Calculated properties

compound & space group & case & functional & result & experiment \\
\hline
Ca₃O₆W & R3̄ & - & DD-RSH-CAM with spin-orbit coupling & calculated Eg 6.38 eV & Ca3O6W (P21/c): band gap = 3.6 eV (powder, diffuse reflectance) \\
Ge₃Mn₂O₁₈Sr₆Ti & P3m1 & ion: H, by: interstitial, directions: 1 & a learned potential (on structures that it relaxed and DFT didn't) & MLFF-predicted migration energy Em of H_i along the easiest route 0.35 eV & - \\